DFT results

Li₂Ag₂TiSe₄ (space group C222, orthorhombic)
functional: DFT (PBEsol)
E_f: -0.7 eV atom⁻¹

hexagonal La2O3 (space group P-3m1)
functional: r2SCAN meta-GGA
lattice parameter along the a axis: 3.931 Å
unit-cell edge length c: 6.120 Å
mass per unit volume: 6.606 g cm⁻³
⟨d_NN⟩: 2.435 Å
minimum first-shell distance around O: 2.363 Å
maximum first-shell O–neighbour separation r_max: 2.724 Å
observed: a = 3.93, c = 6.139 Å (powder X-ray diffraction), density = 6.51 g/cm³ (approximate)

YNi (space group Cmcm, orthorhombic)
functional: PBEsol+DMFT
calculated bandgap: 0.0 eV

Co₃PtN (space group Pm3̄m, cubic)
functional: r2SCAN meta-GGA
DOS within ~0.2 eV of E_F: 0.783 states/eV per atom
spin polarization near E_F: -79.99 %
highest spin magnetic moment among all atomic sites: 1.748 Bohr magnetons

AlNH2 (space group Cm)
functional: rev-vdW-DF2
atomic volume: 10 Å³ per atom

Ba₂MnTeO₆ (space group Fm3̄m, cubic), +0.75% biaxial strain in the (001) plane
functional: r2SCAN meta-GGA
remark: not the ground state
highest spin magnetic moment among all atomic sites: 4.339 Bohr magnetons
energy relative to the unstrained structure: 0.926 meV/atom
mean in-plane stress σ_∥ (positive = tensile): 1.439 GPa
observed: unstrained Ba2MnTeO6 (Fm-3m): ordered moment = 4.34 μB (for Mn, 2.1 K, neutron powder diffraction)

Fe₄As₃PTe₄ (space group P1, triclinic)
functional: HSE06 hybrid DFT
E_f: 0.0 eV atom⁻¹

Ti₃GaB (space group Pm3̄m, cubic)
functional: HSE12
remark: without LO-TO splitting
highest phonon wavenumber at q = 0 (without LO–TO splitting): 760 1/cm

cubic Ca2Sn (space group Fm-3m), +2% uniaxial strain along [001]
functional: TM
atomic volume: 35 Å³ per atom

In2C3N6 (space group C2/m), +3% uniaxial strain along [100]
functional: r²SCAN+D4
atomic volume: 12 Å³ per atom

MgBeZnSe3 (space group P3m1)
functional: HSE06 hybrid DFT
mass per unit volume: 4.204 g cm⁻³
⟨d_NN⟩: 2.368 Å
lattice parameter along the a axis: 3.945 Å
unit-cell edge length c: 9.834 Å
mean bond length between the Be site and its 4 nearest neighbours: 2.332 Å

ordered GaP₀.₂As₀.₂Sb₀.₆ (space group R3m, rhombohedral), +1.5% uniaxial strain along [11-20], other dimensions held
functional: HSE06 hybrid DFT
energy relative to the unstrained structure: 2.090 meV/atom
σ (uniaxial, tension positive): 1.685 GPa

hexagonal delafossite ScCuO₂, -1% uniaxial strain along [1-100]
functional: r2SCAN meta-GGA
remark: without LO-TO splitting
highest phonon wavenumber at q = 0 (without LO–TO splitting): 746 1/cm

KSbTe₂ (space group R3̄m, rhombohedral)
functional: DFT (PBEsol)
remark: doubtful
ε_s: 37

ordered CdSe₀.₅S₀.₅ (space group P4̄m2, tetragonal), 1 + 1 superlattice
functional: PBE0
calculated bandgap: 2.4 eV

dicobalt silicide (Co₂Si) (space group Fm3̄m, cubic), on the lattice of Ir2Si
functional: TM
net spin moment: 0.4 μB/atom

RbNa₂H₃ (space group Immm, orthorhombic)
functional: r²SCAN+D4
atomic volume: 18 Å³ per atom

Nb4Mo3Pt (space group Pmmm), +3% biaxial strain in the (001) plane
functional: r2SCAN meta-GGA
frequency of the lowest Γ-point optical mode (negative values denote imaginary frequencies): 71.87 1/cm

AlBNAs (space group Pmm2, orthorhombic), on the lattice of AlBNP
functional: DFT-LDA
DOS within ~0.2 eV of E_F: 0.167 states/eV per atom
Fermi velocity averaged over the Fermi surface: 8.696 10⁵ m/s

Al₃PAsSb (space group Imm2, orthorhombic)
functional: DFT (PBEsol)
calculated minimum vertical band gap: 1.113 eV

VMnRu2 (space group P4/mmm)
functional: optB86b-vdW
DOS within ~0.2 eV of E_F: 0.693 states/eV per atom
Fermi velocity averaged over the Fermi surface: 3.506 10⁵ m/s
spin polarization near E_F: 18.46 %
highest spin magnetic moment among all atomic sites: 3.073 Bohr magnetons

ordered Hf₀.₅Zr₀.₅TaSi (space group I4mm, tetragonal)
functional: PET-OMAD-S (machine-learned potential)
remark: without LO-TO splitting
highest phonon wavenumber at q = 0 (without LO–TO splitting): 352 1/cm

Sr₃BiBr₃ (space group Pm3̄m, cubic)
functional: PET-OMAD-S+D3(BJ) (machine-learned potential)
atomic volume: 36 Å³ per atom

wurtzite cadmium(II) telluride (space group P6₃mc, hexagonal), -0.5% uniaxial strain along [0001]
functional: optB88-vdW
atomic volume: 36 Å³ per atom
observed: unstrained CdTe (F-43m): volume = 34.01 Å³/atom (diffraction)

Cu₂ZnSiS₃Te (space group Cm, monoclinic)
functional: DFT (PBEsol)
atomic volume: 19 Å³ per atom

HfNiSi (space group I4/mmm)
functional: MS2
DOS within ~0.2 eV of E_F: 0.641 states/eV per atom

Ir3PtGa4 (space group P4/mmm)
functional: DFT (PBEsol)
second-order elastic constant C33: 274.8 GPa
second-order elastic constant C44: 42.26 GPa
Poisson's ratio (Hill): 0.380
longitudinal sound speed in the polycrystalline material: 4.446 km s⁻¹
polycrystalline transverse sound velocity: 1.958 km s⁻¹
Debye temperature from elastic wave velocities: 272.9 K

Sr4SSe3 (space group Pmmm)
functional: r²SCAN+D3(BJ)-ATM
hole effective mass (harmonic mean over directions): 0.488 m_e
Γ-point frequency of the computational cell's topmost phonon branch: 212.7 1/cm

ordered Sr₀.₇₅Ca₀.₂₅Ag₂ (space group Cm, monoclinic)
functional: HSE06 hybrid DFT
DOS within ~0.4 eV of E_F: 0.336 states/eV per atom
ΔH_mix relative to CaAg₂ (Imma) and SrAg₂ (Imma): 4.451 meV/atom

Cu₂ZnI₄ (space group I4̄2m, tetragonal)
functional: SCAN+rVV10
calculated bandgap: 2.1 eV
observed: Cu2ZnI4 (I-42m): band gap = 3.1 eV (film, optical absorption)

NaAg2BiBrCl5 (space group P1)
functional: r2SCAN meta-GGA
relative permittivity ε_r (electronic contribution, averaged over directions): 3.758
polarization-averaged long-wavelength refractive index: 1.939

Ag₃InGa₂S₆ (space group C2/m, monoclinic)
functional: HSE06 hybrid DFT
remark: doubtful: it includes the strain energy of another functional's geometry
ΔH_mix relative to AgGaS₂ (R3̄m) and AgInS₂ (R3̄m): 8.107 meV/atom